Calculated properties

PET-OMat-S (machine-learned potential) predicts that MoPt2Zn (P4/mmm) (remark: without LO-TO splitting) has a highest zone-center phonon frequency of 221 cm-1.
DFT (PBEsol) gives Ga3Al2PAs4 (R3m) (remark: without LO-TO splitting) a highest zone-center phonon frequency of 377 cm-1.
PET-MAD-S 1.6 (machine-learned potential) gives Au₆Cs₂Se₃S (#8) (remark: without LO-TO splitting) a highest zone-center phonon frequency of 318 cm-1.
r2SCAN+D3(BJ) predicts that TaBS (#166) (remark: without LO-TO splitting) has a highest zone-center phonon frequency of 709 cm-1.
SevenNet-l3i5 (machine-learned potential) predicts that HgMg₅O₆ (#12) (remark: without LO-TO splitting) has a highest zone-center phonon frequency of 564 cm-1.
optPBE-vdW predicts that beta-HgS (#216) (+3% (001) biaxial strain) (remark: without LO-TO splitting) has a highest zone-center phonon frequency of 152 cm-1. Experiment gives HgS (F-43m) a highest zone-centre phonon of 177 cm⁻¹ (film, optical spectra).
DFT (PBEsol) gives AuRu₂Y₃ (#123) (-1.5% [100] uniaxial strain) (remark: without LO-TO splitting) a highest zone-center phonon frequency of 212 cm-1.
r2SCAN meta-GGA gives Y2RuFeZn (Imm2) (remark: without LO-TO splitting) a highest zone-center phonon frequency of 213 cm-1.